Crystal, Symmetry, System, Method, Remark, Ionization potential [eV], experiment
ordered Mg₀.₅Zn₀.₅O, "R3m, no. 160", "(112̄0) facet, t_film = 6.5 Å", r2SCAN meta-GGA, -, 5.64, -
HfZrSeS₂O₃, -, sheet, DFT (PBE), doubtful, 5.32, -
ordered CdSe₀.₅Te₀.₅, "P3m1, no. 156", "(112̄0) facet, t_film = 6.7 Å", DFT (PBEsol), -, 5.62, -
In₅P₂As₂Sb, "I4̄m2, no. 119", "(100) facet, t_film = 4.3 Å", revTPSS, -, 4.78, -
ordered Ga₀.₅Al₀.₅As, "Pmn2₁, no. 31", "(100) facet, t_film = 6.1 Å", DFT-LDA, -, 5.45, -
CuPt-ordered InAlP2, R3m, "(11-20) surface, 4.0 Å film", PBE+D3, -, 5.66, -
MgO, P42/mnm, "(100) surface, 8.3 Å film", DFT (PBE), -, 5.49, "MgO (rock-salt, Fm-3m): ionisation energy = 6.7 eV ((100) face)"
ZrSn₂SeS₅, -, sheet, WC, doubtful, 6.43, -
Li₂Zn₂PAs, "R3m, no. 160", "(112̄0) facet, t_film = 8.3 Å", DFT (PBE), -, 4.07, -
corundum-type gallium oxide, -, "(0001) facet, t_film = 6.7 Å", HSE06@PBE, -, 8.54, -
hafnium oxide (HfO₂), -, "(100) film, thickness ≈ 9 Å, Zr substituted for the outermost Hf", DFT (PBE), -, 4.96, -
ferroelectric lithium tantalate, "R3c, no. 161", "(112̄0) facet, t_film = 10.3 Å", DFT (PBE), -, 6.80, -
α-GeSe, Pnma, "sheet, 2 layers", rev-vdW-DF2, -, 4.72, "GeSe (orthorhombic (GeS-type, Pnma)): ionisation energy = 5.47 eV (photoemission)"
tantalum pentoxide (Ta₂O₅), "Cmmm, no. 65", "(010) facet, t_film = 19.5 Å", DFT (PBE), -, 5.58, -
4H-SnS2, P63mc, "sheet, 3 layers", DFT-LDA, -, 6.82, "SnS2 (P-3m1): ionisation energy = 6.44 eV (single crystal, 300 K, slight surface contamination, possible band bending, XPS)"
brucite MgH₂O₂, "P3̄m1, no. 164", "sheet, 3-layer-thick film", PBE0@PBE, -, 6.19, -